tetragonal Sr2GaSbO6 (space group P4/mcc); MACE-MPA-0 (machine-learned potential); mean atomic volume: 12.8 Å³ per atom
beta-quartz GeO2 (space group P6222); SevenNet-l3i5 (machine-learned potential); mean atomic volume: 16.8 Å³ per atom; vs expt.: GeO2 (P42/mnm): volume 9.20 Å³/atom (diffraction)
L12 Au3Cu, +1.5% biaxial strain in the (001) plane; EAM (force field); mean atomic volume: 15.8 Å³ per atom; vs expt.: unstrained Au3Cu (Pm-3m): volume 17.07 Å³/atom (diffraction)
LaNi2B2C (space group I4/mmm); SevenNet-l3i5 (machine-learned potential); mean atomic volume: 11.7 Å³ per atom